When tetragonal Rh5Ag2 [No. 139] is calculated with PBEsol+DMFT, the largest long-lived d-shell local moment in the paramagnetic state is 0.185 μB, the largest instantaneous d-shell magnetic moment is 1.328 μB and the m*/m_band is 1.245. When PbO [Pm-3m] is calculated with hybrid DFT (HSE06), the mean atomic volume is 15.9 Å³/atom. In experiments on PbO (P4/nmm), the volume is 19.63 Å³/atom (78 K, diffraction). We ran DFT (r2SCAN) on hexagonal FeNbAs [No. 189] (remark: not the ground state; doubtful: it relaxed to a cell whose proportions differ from the given one's by over 8%) and found that its bulk modulus B is 185 GPa. We ran DFT (r2SCAN) on rhombohedral InNi8Ca3 [No. 160] (under 15 GPa) and found that its mean atomic volume is 13.2 Å³/atom. When orthorhombic Pt2Mn [No. 62] is calculated with MACE-MPA-0 (machine-learned potential), the bulk modulus B is 199 GPa. When monoclinic Ni6Pt4Co3Fe [No. 6] is calculated with hybrid DFT (HSE06) (remark: doubtful: the cell isn't fully relaxed), the theoretical band gap is 0.00 eV. We ran DFT-LDA on SrCa3Ir2Ag2N2 [Pmma] (remark: doubtful: it includes the strain energy of another functional's geometry) and found that its energy difference ΔE with respect to the Fmmm ordered configuration is -6.093 meV per atom. When orthorhombic PtTa2Si2 [No. 71] is calculated with DFT (PBEsol), the mean atomic volume is 15.0 Å³/atom. We ran DFT (PBEsol) on D019 Co3W [No. 194] (-2.4% isotropic strain within the (0001) plane) and found that its unit cell dimension a is 4.925 angstrom, its lattice constant c is 4.103 angstrom, its crystallographic density Dx is 13.90 g/cm³, its average distance from each atom to its closest neighbor is 2.409 angstrom, its d_min(Co–first shell) is 2.391 angstrom and its longest Co bond length in the first coordination shell is 2.534 angstrom. Measurements on unstrained Co3W (DO19, P63/mmc) find a = 5.12, c = 4.12 Å. When tetragonal hafnium silicon selenide (HfSiSe) [No. 129] is calculated with DFT-LDA, the lowest optical phonon frequency at Γ (imaginary shown as negative) is 98.28 1/cm. We ran DFT (PBEsol) on Ga4B2N4AsP [Cm] (remark: doubtful) and found that its electron band mass is 0.21 m_e. We ran HSE06+D3 on monoclinic C6H6BFO2 [No. 14] (+1% isotropic strain within the (010) plane) and found that its theoretical minimum direct energy gap is 4.994 eV, its direction-averaged hole mass mh (harmonic mean) is 3.443 m_e, its strain energy is -0.035 meV per atom and its average in-plane stress (tensile positive) is 0.315 GPa. We ran DFT (r2SCAN) on monoclinic Mn4P3 [No. 12] (under 9 GPa) and found that its net magnetization is 1.31 Bohr magnetons per atom. When MnFe2MgN [P4/mmm] is calculated with DFT-LDA (remark: doubtful; without LO-TO splitting), the highest phonon wavenumber at q = 0 (without LO–TO splitting) is 558 1/cm. We ran rSCAN on In2O3 [Cmc21] and found that its theoretical minimum direct energy gap is 1.651 eV. As measured, In2O3 (Ia-3) has a band gap of 2.6 eV. When monoclinic C7H10O5 [No. 4] (under 1.5 GPa) is calculated with rVV10 (remark: doubtful), the direction-averaged hole mass mh (harmonic mean) is 6.641 m_e. When Ge4Sb2S7 [R-3m] (-1% uniaxial strain along [1-100]) is calculated with r2SCAN+rVV10 (remark: doubtful), the direction-averaged hole mass mh (harmonic mean) is 0.223 m_e. We ran HSE06+D3(BJ) on hexagonal ZrWTa2Se8 [No. 187] (remark: doubtful: it includes the strain energy of another functional's geometry) and found that its formation energy is -0.90 eV per atom. When rhombohedral strontium hexafluorotitanate (SrTiF6) [No. 166] is calculated with hybrid DFT (HSE06) (remark: doubtful: it includes the strain energy of another functional's geometry), the formation energy is -3.79 eV per atom. We ran SevenNet-0 (machine-learned potential) on rhombohedral Nb5CN4 [No. 166] and found that its G_VRH is 59.69 GPa, its aggregate Young's modulus Y (VRH) is 166.4 GPa, its c11 is 338.4 GPa, its c12 is 209.0 GPa, its c13 is 233.2 GPa and its c33 is 323.7 GPa. We ran DFT (r2SCAN) on CaLaSeS [P4mm] and found that its lowest optical phonon frequency at Γ (imaginary shown as negative) is 51.67 1/cm. When rhombohedral Cu9ScY2 [No. 166] is calculated with DFT (PBEsol), the mean atomic volume is 14.8 Å³/atom. When vacancy-ordered double perovskite Rb2SeBr6 (ε_[111] = +2.4%, uniaxial) is calculated with LAK, the direction-averaged hole mass mh (harmonic mean) is 1.905 m_e. We ran GFN1-xTB (tight binding) on trigonal Ge3Si2C [No. 156] (under 6 GPa) and found that its mean atomic volume is 18.6 Å³/atom.